Computed values

When monoclinic hafnium dioxide (space group P2₁/c) is calculated with r2SCAN0, the computed minimum direct band gap is 6.94 eV, the theoretical density is 10.21 g/cm^3 and the decomposition energy (negative if stable) is -405 meV atom⁻¹. Measurements on HfO2 (P21/c) find a smallest direct gap of 5.61 eV (monoclinic, powder, 300 K, diffuse reflectance) and a density of 10.108 g/cm³ (monoclinic, baddeleyite type, 298 K, X-ray density).

We ran r2SCAN meta-GGA on Ca24Ru5VO36 (space group P-3) and found that its theoretical density is 4.17 g/cm^3, its decomposition energy (negative if stable) is 32 meV atom⁻¹ and its cohesive energy is 5.60 eV atom⁻¹.

When lanthanum orthophosphate (space group P2₁/c) is calculated with an estimate of Ce³⁺'s light (PBEsol ΔSCF and a learned potential's force constants), the estimated Ce³⁺ Stokes shift is 0.80 eV and the est. emission FWHM per band (Ce³⁺ doublet, 300 K) is 349 meV.

When Sc₅AsS₄ (space group Immm) is calculated with r2SCAN meta-GGA, the heat of formation is -2.01 eV atom⁻¹.

When niccolite (nickel arsenide) is calculated with r2SCAN-L, the magnetization M is 0.00 μB/atom.

We ran HSE06 hybrid DFT on TiAl₈Ge₇O₂₈ (space group P1) and found that its heat of formation is -2.46 eV atom⁻¹.

We ran r2SCAN+rVV10 on LaAsS (space group Pnma) and found that its theoretical density is 5.68 g/cm^3, its decomposition energy (negative if stable) is -103 meV atom⁻¹ and its cohesive energy is 5.39 eV atom⁻¹.

We ran r2SCAN meta-GGA on Ho₅Tl₄ intermetallic (space group P6₃/mcm) and found that its bulk modulus B0 is 62 GPa.

When a Liᵢ center in ordered Ge₀.₃₁₂₅Si₀.₆₈₇₅ (space group P1) is calculated with r2SCAN meta-GGA (remark: may include the filling of a band), the interstitial lithium binding energy is -0.39 eV and the insertion voltage for a single Li atom is -0.39 V.

We ran r2SCAN meta-GGA on BiGeTe₃ (space group R3̄) and found that its heat of formation is -0.20 eV atom⁻¹.

We ran r2SCAN meta-GGA on the (100) surface of platinum germanide (Pt₅Ge₂) (space group C2/c) and found that its surface energy per unit area is 1.11 J m-2.

We ran G0W0 from r2SCAN, with the vacuum from r2SCAN on the (001) surface of lead zirconium oxide (PbZrO₄) (space group I4₁/a) and found that its G0W0 electron affinity of the most stable surface is 5.18 eV and its IP (G0W0, most stable surface) is 8.21 eV.

When Ta3Al2N (space group P4132) is calculated with r2SCAN meta-GGA, the shear modulus G is 133 GPa and the elastic modulus is 333 GPa.

When the (221) surface of calcium cobalt platinum silicide (CaCoPt₂Si₂) (space group Cmmm) is calculated with r2SCAN meta-GGA (remark: on (221), with the saddle 0.59 eV below the gas), the dissociative adsorption barrier of gas-phase H₂S (r2SCAN) is 0.00 eV.

We ran r2SCAN meta-GGA on neodymium copper germanide (Nd₃CuGe₂) (space group Pnma) and found that its volume is 25.1 Å^3/atom.

When the (010) surface of titanium antimonide (Ti₅Sb) (space group Cmmm) is calculated with r2SCAN meta-GGA, the molecular CH₄ adsorption energy (DFT, r2SCAN) is -0.09 eV.